Calculated properties

WVO5 in I4mm, No. 107, at 2.5 GPa by r2SCAN => cell volume per atom 16.3 Å³ per atom
KCuVN2 in P-4m2, -1% biaxial strain in the (001) plane by SevenNet-0 (machine-learned potential) => cell volume per atom 15.0 Å³ per atom
Sn2Pt in Fm-3m, No. 225, in the PtAl2 lattice by PBE => average nearest-neighbor distance 2.574 Å, average nearest-neighbor distance at the 4-coordinate Sn site 2.574 Å
Al2LaYO6 in P-3m1, No. 164 by PBE => bulk modulus B 156 GPa
Ge11Si in Cm, No. 8 by GFN1-xTB (tight binding) => frequency of the lowest Γ-point optical mode (negative values denote imaginary frequencies) 48.23 cm-1
Zn2CdS2Se in P3m1, No. 156, in the MgZn2S2Se lattice by PBEsol+D3(BJ) => calculated E_g 1.42 eV
BAlAsBi in P3m1, No. 156 by PET-OMat-S (machine-learned potential) (remark: without LO-TO splitting) => highest Γ-point phonon frequency 673 cm-1
21R-SiC, -0.75% axial strain in the [1-100] direction by PBEsol => average electron effective mass 0.51 m_0; vs observed: unstrained SiC (6H, P63mc): electron mass = 0.61 m_e
layered alpha-AlLiO2, (0001) in-plane biaxial strain of -1% by HSE06@PBE => calculated direct gap E_g,dir 8.620 eV
AgCuAl2 in R3m, +1% biaxial strain in the (11-20) plane by PBE => length of lattice vector a 2.901 Å, cell parameter along the c axis 26.20 Å, D_calc 5.934 g/cm³, average nearest-neighbor distance 2.673 Å, d_min(Cu–first shell) 2.558 Å, maximum distance from Cu to its first-shell neighbors 2.901 Å
ordered Hg0.5Zn0.5Se0.5Te0.5 in R3m, No. 160, +1% axial strain in the [11-20] direction by PET-OMAD-S+D3(BJ) (machine-learned potential) => frequency of the lowest Γ-point optical mode (negative values denote imaginary frequencies) 24.76 cm-1
ZrTi3Si2Ge2 in Pm, -1% biaxial strain in the (001) plane by PBEsol => cell volume per atom 15.7 Å³ per atom
Cu2TiCo in Pmmm, No. 47, in the CoNiCu2 lattice by PBEsol => magnetic moment per atom 0.06 μB per atom
PtMoS4 in P-6m2, No. 187 by rev-vdW-DF2 => electronic density of states near the Fermi level (within about 0.2 eV) 0.510 states/eV per atom
Ga6PNAs4 in Pmm2, No. 25 by GFN1-xTB (tight binding) => cell volume per atom 21.6 Å³ per atom
ordered Ba0.5Sr0.5ZrO3 in Cmcm, No. 63, (001) in-plane biaxial strain of +1.6% by MACE-MPA-0 (machine-learned potential) => E_strained − E_unstrained 6.603 meV per atom, mean in-plane stress σ_∥ (positive = tensile) 4.402 GPa
TiMg4SiO8 in P3m1, No. 156 by PBEsol (remark: doubtful) => average electron effective mass 0.71 m_0
AlGa5As6 in P3m1, No. 156, (0001) in-plane biaxial strain of -1.2% by PW91 => average electron effective mass 0.05 m_0
PtIrO4 in P-3m1, No. 164, (0001) in-plane biaxial strain of +0.8% by PBE+D3(BJ) => electronic density of states near the Fermi level (within about 0.2 eV) 0.454 states/eV per atom, E_strained − E_unstrained 2.096 meV per atom, mean in-plane stress σ_∥ (positive = tensile) 3.436 GPa
cubic BaTiO3 in Pm-3m by mBJ => calculated direct gap E_g,dir 2.846 eV; vs observed: band gap = 3.41 eV (thermal gap from high-temperature equilibrium conductivity (above 600 C), conductivity minimum vs PO2)
Ti4CN3 in Cmmm, -1% biaxial strain in the (001) plane by r2SCAN+rVV10 => calculated E_g 0.00 eV
SnGeSe4 in P-3m1 by LDA => electronic density of states near the Fermi level (within about 0.4 eV) 0.310 states/eV per atom
Nb3HfO8 in Immm, No. 71 by PBE (remark: doubtful: it includes the strain energy of another functional's geometry) => formation energy from the elements -2.71 eV per atom
ScAsSe2Te, two-dimensional (2D) nanosheet by PBE (remark: doubtful) => E_vac − E_VBM 4.75 eV
ordered Ba0.5Sr0.5TiO3 in P4mm, No. 99, (001) in-plane biaxial strain of +3% by GW (G0W0@PBE) => calculated direct gap E_g,dir 3.297 eV; vs observed: Ba0.5Sr0.5TiO3 (alloy, Pm-3m): smallest direct gap = 3.96 eV (film, optical transmittance)
Er2CH2 in I-4m2 by PET-OMat-S (machine-learned potential) (remark: without LO-TO splitting) => highest Γ-point phonon frequency 1489 cm-1
HfWS2Te2 in P3m1, No. 156 by rev-vdW-DF2 (remark: doubtful: it includes the strain energy of another functional's geometry) => formation energy from the elements -0.71 eV per atom
ordered WS0.5Se0.5Te in P3m1, No. 156, (0001) in-plane biaxial strain of +3% by HSE06@PBE => calculated E_g 0.55 eV
ordered Cd0.25Zn0.75S0.75Se0.25 in R3m, No. 160, (0001) in-plane biaxial strain of +1% by SevenNet-0 (machine-learned potential) => E_strained − E_unstrained 1.609 meV per atom, mean in-plane stress σ_∥ (positive = tensile) 1.131 GPa
NiCuSeTe in R3m, No. 160, at 8 GPa by PBE => electronic density of states near the Fermi level (within about 0.2 eV) 0.579 states/eV per atom, Fermi velocity averaged over the Fermi surface 5.766 10⁵ m/s
ZrN in P63/mmc, No. 194, applied [11-20]–[0001] shear of +1.5% by PBE => calculated E_g 0.00 eV; vs observed: unstrained ZrN (phase not stated): band gap = 0 eV (metallic, no gap)
antiperovskite AlFe3C by r2SCAN => formation energy from the elements -0.01 eV per atom